At the r2SCAN with independent particles and r2SCAN's gap level, SnNa2OTe (#71) (gap: own, wavelength: 589, thickness: 500) shows a difference in optical absorption threshold between polarizations of 0.37 eV, an α at λ = 589 nm of 16.61 per μm, a theoretical maximum solar cell efficiency for a film 500 nm thick of 8.8 % and an ion-clamped dielectric constant within the independent-particle approximation (IPA) of 11.12.
According to r2SCAN, for the best-conducting or the mean polarisation, TiNb8C8 (P-31m) (remark: above a zero of ε1 at 0.31 eV that is too damped to count) has an energy of the lowest-lying plasmon mode for the most conducting or the mean polarization of 23.01 eV.
According to isotropic Eliashberg theory in r2SCAN, Nb2GeB2 (#187) has a T_c (iso. Eliashberg, r2SCAN) of 0.4 K.
At the r2SCAN level, BaN2 (barium pernitride) (#71) shows an average volume per atom of 20.1 Å^3/atom. Measurements on BaN2 (C2/c) find a volume of 18.39 Å³/atom (295 K, diffraction).
According to r2SCAN, ScBiO2S (#156) has a total magnetic moment per atom of 0.00 μ_B/atom.
According to HSE06, ScMg4PS4 (#65) has a total magnetic moment per atom of 0.00 μ_B/atom.
According to r2SCAN+rVV10, AgZn4Te4Br (R3m) has a total magnetic moment per atom of 0.00 μ_B/atom.
At the HSE06 level, Li2HgGeTe4 (I-4) shows a theoretical E_gap of 1.73 eV.
According to r2SCAN+rVV10, Bi3LaS6 (#11) has a total magnetic moment per atom of 0.00 μ_B/atom.
At the r2SCAN level, HfSrCs2O4 (#7) shows an average volume per atom of 24.5 Å^3/atom.
According to r2SCAN, Ru2ThB2 (#70) has a calculated density of 10.19 g/cm³, a decomposition energy ΔE_d (compound minus competing phases) of -51 meV/atom, a cohesive energy (E_coh) of 6.82 eV atom⁻¹ and an electronic density of states at the Fermi level N(E_F) of 0.28 per eV per atom.
According to r2SCAN+rVV10, Sn3KSbTe5 (#160) has a theoretical E_gap of 0.31 eV.